In3GaTe2Se2 [P3m1, no. 156]; HSE06@PBE; calculated smallest direct gap 0.796 eV
Cd4SSe2Te [Pmm2, no. 25]; PBE0@PBE; calculated smallest direct gap 2.033 eV
ordered In0.5Ga0.5N [P3m1, no. 156], ε_[0001] = -1%, uniaxial; HSE06@PBE; calculated smallest direct gap 1.343 eV [measured: In0.5Ga0.5N (alloy, wurtzite, P63mc): band gap = 1.75 eV (film, 295 K, optical absorption)]
ordered Sc0.5Al0.5N [P3m1, no. 156]; r2SCAN; calculated smallest direct gap 3.691 eV
K3Sb2Cl9 [P321], -1.5% biaxial strain in the (0001) plane; PBEsol; calculated smallest direct gap 2.538 eV
In2BN3 [Cmc21, no. 36]; PBE; calculated smallest direct gap 1.261 eV
cristobalite-type germanium dioxide [P41212, no. 92], under biaxial strain of +1.6% in the (110) plane, other dimensions fixed; HSE06@PBE; calculated smallest direct gap 5.294 eV [measured: unstrained GeO2 (rutile, P42/mnm): band gap = 4.68 eV (10 K, optical absorption)]
BiSbS3, two-dimensional crystal, +2.4% in-plane biaxial strain; HSE06@PBE; calculated smallest direct gap 1.687 eV